1T-hafnium disulphide, (0001) plane strained biaxially by +0.5% by r2SCAN+D3(BJ) -> mean atomic volume 22.4 A^3/atom
yttrium nickel carbide (YNiC₂) (Amm2, No. 38) by PET-OMAD-S (machine-learned potential) (remark: without LO-TO splitting) -> highest-frequency Γ mode without LO–TO splitting 1338 cm⁻¹
cobalt gold silicide (Co₂AuSi₂) (P4/mbm, No. 127) by r2SCAN -> enthalpy of formation -0.19 eV/atom
indium gallium aluminum phosphide (InGa₂AlP₄) (P3m1, No. 156) by r2SCAN -> enthalpy of formation -0.51 eV/atom
Ag2SiSe3 (P21/c), -1.2% uniaxial strain along [010] by HSE06 -> calculated lowest direct band-gap energy E_dir 1.863 eV, E_strain 0.376 meV per atom, applied uniaxial stress (σ > 0 for tension) -0.432 GPa
calcium bismuth oxide (Ca₄Bi₆O₁₃) (Amm2, No. 38) by HSE06 -> lattice parameter a 7.240 angstrom, lattice constant b 17.54 angstrom, lattice parameter c 5.932 angstrom, theoretical density 7.153 g/cm^3, mean distance to the closest neighbouring atom 2.134 angstrom, shortest O–neighbor distance in the first coordination shell 2.039 angstrom [lab value: a = 7.231 Å (powder X-ray diffraction, on the paper's own axes)]
intermetallic Ba₂In₃Sn (Cm, No. 8), at the lattice parameters of Sr₂In₃Sn by r2SCAN -> electron-phonon resistivity at 300 K 114.3 μΩ cm
lithium silver iodide (LiAg₃I₄) (I4̄2m, No. 121) by r2SCAN -> mean atomic volume 34.9 A^3/atom
intermetallic Sc₃NiCu₂ (Cmmm, No. 65), (001) plane strained biaxially by -3% by AM05 -> density of electronic states g(E) within roughly 0.2 eV on either side of the Fermi level 0.695 states/eV per atom
tungsten vanadium boride (W₂VB₄) (Immm, No. 71) by HSE06 -> density of electronic states g(E) within roughly 0.2 eV on either side of the Fermi level 0.293 states/eV per atom, Voigt–Reuss–Hill shear modulus 232.4 GPa, modulus of elasticity (Hill average) 570.3 GPa, Poisson's ratio (Voigt–Reuss–Hill average) 0.227, polycrystalline longitudinal elastic wave velocity vl 7.427 km s⁻¹, polycrystalline shear wave velocity 4.414 km s⁻¹
bismuth indium sulfide (Bi₃InS₆) (R3m, No. 160), under biaxial strain of +4.5% in the (0001) plane, other dimensions fixed by r2SCAN+D3(BJ) -> calculated bandgap energy 1.02 eV
intermetallic Pt₈NiAg (P2/m, No. 10) by HSE06 -> net magnetic moment μ 0.49 μ_B/atom